DFT results

| Crystal | Symmetry | Case | measured | Method | Remark | Highest optical phonon frequency at Γ [1/cm] |
|---|---|---|---|---|---|---|
| Nb2ZrC | P63/mmc | - | - | PET-OMat-S (machine-learned potential) | without LO-TO splitting | 587 |
| RbCl | Pm-3m | -0.5% biaxial strain in the (110) plane | RbCl (Fm-3m): highest zone-centre phonon 118 cm⁻¹ (film, far-infrared transmission) | PBEsol | without LO-TO splitting | 107 |
| CsCl-type TiCo | - | - | - | PBEsol | doubtful; without LO-TO splitting | 227 |
| hcp Mn | P63/mmc | - | - | MACE-MPA-0 (machine-learned potential) | without LO-TO splitting | 135 |
| NaCl-type LaSb | - | biaxially strained by +1.5% in the (001) plane, cell otherwise fixed | - | PET-OMat-S (machine-learned potential) | without LO-TO splitting | 111 |
| TaMoN2 | P-3m1 | - | - | PBEsol | without LO-TO splitting | 603 |
| AgCuBr2 | P-4m2 | - | - | PBE+D3(BJ) | without LO-TO splitting | 156 |
| ordered InSe0.5S0.5 | P-6m2 | - | - | LDA | without LO-TO splitting | 286 |